When Rh₈Li (space group I4/mmm) is calculated with DFT (r2SCAN), the mean atomic volume is 14 Å^3/atom.
We ran DFT (r2SCAN) on CrLu₂O₆ (space group Ccce) and found that its mean atomic volume is 12 Å^3/atom.
When LiV2O5 (space group P4/nmm) is calculated with r²SCAN+U, the mean atomic volume is 13 Å^3/atom. Experiment gives LiV2O5 (Cmcm) a volume of 12.53 Å³/atom (diffraction).
When Al₄Cs₅F₁₇ (space group P4/mmm) is calculated with DFT (r2SCAN), the mean atomic volume is 16 Å^3/atom.
When CoMnMoO6 (space group P-421m) is calculated with r²SCAN+rVV10, the magnetic moment is 0.0 μ_B/atom.
We ran r²SCAN+rVV10 on AuRb₃O₂ (space group P4₂/mnm) and found that its magnetic moment is 0.0 μ_B/atom.
We ran r²SCAN+rVV10 on GdAgTe₂ (space group P3m1) and found that its magnetic moment is 0.0 μ_B/atom.
We ran DFT (r2SCAN) on Cu₂O₂HF (space group Cc) and found that its mean atomic volume is 12 Å^3/atom.